{"compound": "Ag₂O₂Pb", "space_group": "C2/c, #15", "system": "-4.5% (001) biaxial strain", "method": "GLLB-SC", "calculated electronic band gap [eV]": 2.69}
{"compound": "Ag₅CuSn₂", "space_group": "Pmm2, #25", "method": "PBEsol", "E_form [eV atom⁻¹]": -0.01}
{"compound": "WMoS2Se2", "space_group": "Cm", "system": "+1% biaxial strain in the (100) plane", "method": "PBE0@PBE", "calculated electronic band gap [eV]": 1.77, "observed": "WMoS2Se2 (alloy, P63/mmc): optical gap 1.74 eV (nanostructure, UV-Vis absorbance)"}
{"compound": "HfO₄Ti", "space_group": "Pmn2₁, #31", "system": "sheared by +3.38% between the [001] and [010] axes", "method": "PET-MAD-S 1.6+D3(BJ) (machine-learned potential)", "E(ε) − E(0) [meV/atom]": 0.741, "shear stress σ_s [GPa]": 0.424}
{"compound": "AgCs₃O", "space_group": "P6₃/mmc, #194", "system": "under biaxial strain of -3% in the (10-10) plane, other dimensions fixed", "method": "HSE06@PBE", "calculated electronic band gap [eV]": 2.50}
{"compound": "CdCl2-type Cl₂Ni", "system": "+1% (0001) biaxial strain", "method": "LDA", "minimum optical phonon frequency ω_min at the Γ point (imaginary modes negative) [cm-1]": 185.1}
{"compound": "GaSc2N3", "space_group": "P3m1", "method": "PBEsol", "minimum optical phonon frequency ω_min at the Γ point (imaginary modes negative) [cm-1]": 90.48, "average ε_∞": 6.781}
{"compound": "hexagonal BiNa₃", "space_group": "P6₃/mmc, #194", "method": "LDA", "remark": "without LO-TO splitting", "maximum zone-center phonon frequency (no LO-TO splitting) [cm-1]": 193}
{"compound": "ZrNbN2", "space_group": "Pmma", "method": "r2SCAN", "mean density of states in a window of roughly ±0.4 eV centred on E_F [states/eV per atom]": 0.395}
{"compound": "MoN₄TiZr₂", "space_group": "I-4m2, #119", "system": "+2% (001) biaxial strain", "method": "r2SCAN", "out-of-plane strain normal to (001) [%]": -0.815}
{"compound": "Fe₃N₄", "space_group": "Fd-3m, #227", "method": "RPBE", "magnetic moment [Bohr magnetons per atom]": 0.44}
{"compound": "HV₂", "space_group": "C222, #21", "method": "PET-MAD-S 1.6 (machine-learned potential)", "shear modulus (VRH average) [GPa]": 31.27, "Hill Young's modulus E_H [GPa]": 88.44, "polycrystalline Poisson's ratio ν (Hill average)": 0.414, "polycrystalline longitudinal elastic wave velocity v_l [km s⁻¹]": 6.032, "transverse sound velocity v_t of the polycrystalline aggregate [km s⁻¹]": 2.311, "Debye characteristic temperature from elastic data [K]": 365.6}
{"compound": "TaVO5", "space_group": "P21/m", "system": "+2.4% biaxial strain in the (001) plane", "method": "r2SCAN", "calculated electronic band gap [eV]": 1.85}
{"compound": "AlAsGaN", "space_group": "P3m1, #156", "system": "with the lattice vectors of GaAlNP", "method": "PBEsol", "average nearest-neighbor distance [Å]": 2.046, "average nearest-neighbor distance at the 4-coordinate As site [Å]": 2.314}
{"compound": "Co₇Fe₈Ni", "space_group": "P4/mmm, #123", "system": "pressurized to 9 GPa", "method": "LDA (VWN)", "calculated electronic band gap [eV]": 0.00}
{"compound": "CNNb₂", "space_group": "R-3m, #166", "system": "-1.5% (0001) biaxial strain", "method": "PBEsol", "mean density of states in a window of roughly ±0.4 eV centred on E_F [states/eV per atom]": 0.412, "avg. in-plane stress (+ = tension) [GPa]": -8.113}
{"compound": "GeHScSr", "space_group": "P-6m2, #187", "method": "PBEsol", "ρ_calc [g/cm3]": 4.226, "average nearest-neighbor distance [Å]": 2.435, "a-axis length [Å]": 4.591, "unit-cell parameter c [Å]": 4.439, "average first-shell bond length around the Sc site [Å]": 2.219}
{"compound": "cubic perovskite O₃PbSn", "space_group": "Pm-3m, #221", "method": "MACE-MPA-0 (machine-learned potential)", "remark": "without LO-TO splitting", "maximum zone-center phonon frequency (no LO-TO splitting) [cm-1]": 624}
{"compound": "WV3O8", "space_group": "Cmmm", "method": "PBEsol", "average volume per atom [Å³/atom]": 10.1}
{"compound": "rutile (O₂Ti)", "system": "-3% (001) biaxial strain", "method": "PBE", "average volume per atom [Å³/atom]": 10.3, "observed": "unstrained O2Ti (P42/mnm): volume 10.39 Å³/atom (diffraction)"}
{"compound": "Pb₄SSeTe₂", "space_group": "R3m, #160", "system": "under biaxial strain of +3% in the (0001) plane, other dimensions fixed", "method": "LDA", "m_h* (harmonic average over directions) [m₀]": 0.117, "E(ε) − E(0) [meV/atom]": 18.30, "avg. in-plane stress (+ = tension) [GPa]": 3.224}
{"compound": "HfNbO₈TaZr", "space_group": "Cmm2, #35", "system": "[100] axis strained uniaxially by +2%", "method": "PBE", "remark": "doubtful", "mean density of states in a window of roughly ±0.4 eV centred on E_F [states/eV per atom]": 0.500}
{"compound": "GeO₄Si", "space_group": "Cmmm, #65", "system": "[100] axis strained uniaxially by -1%", "method": "revPBE+D3(BJ)", "average volume per atom [Å³/atom]": 8.6}
{"compound": "Al₃AsPSb", "space_group": "Cm, #8", "system": "+1.5% (001) biaxial strain", "method": "PBEsol", "average volume per atom [Å³/atom]": 24.4}
{"compound": "S₃W", "space_group": "P2₁/c, #14", "method": "PBEsol", "average volume per atom [Å³/atom]": 24.1}
{"compound": "wurtzite GeSi", "space_group": "P6₃mc, #186", "system": "[11-20] axis strained uniaxially by -1.5%", "method": "mBJ", "calculated E_g^dir [eV]": 1.010}
{"compound": "BrCa₂Cl₃", "space_group": "P3m1, #156", "method": "PBE+D3(BJ)", "m_h* (harmonic average over directions) [m₀]": 1.415, "shear modulus (VRH average) [GPa]": 9.38, "Hill Young's modulus E_H [GPa]": 23.76, "C11 [GPa]": 46.91, "C12 [GPa]": 12.49}
{"compound": "HfTiV2O8", "space_group": "Pm", "system": "+2.4% biaxial strain in the (010) plane", "method": "PBE", "maximum spin magnetic moment on a single atom [μB]": 1.037}
{"compound": "cubic Ag₂O", "system": "pressurized to 2 GPa", "method": "LDA", "average volume per atom [Å³/atom]": 16.3, "observed": "Ag2O (Pn-3m) at ambient pressure: volume 17.50 Å³/atom (diffraction)"}
{"compound": "BiHf₂NaO₆", "space_group": "I-42m, #121", "method": "MACE-MPA-0+D3(BJ) (machine-learned potential)", "E_form [eV atom⁻¹]": -2.87}
{"compound": "CdHgS2", "space_group": "P3m1", "method": "PBEsol", "ρ_calc [g/cm3]": 6.234, "average nearest-neighbor distance [Å]": 2.533, "a-axis length [Å]": 4.147, "unit-cell parameter c [Å]": 20.23, "average nearest-neighbor distance at the 4-coordinate S site [Å]": 2.536}
{"compound": "HfO₄Sn", "space_group": "Cmmm, #65", "system": "[010] axis strained uniaxially by -2%", "method": "rSCAN", "m_h* (harmonic average over directions) [m₀]": 1.628}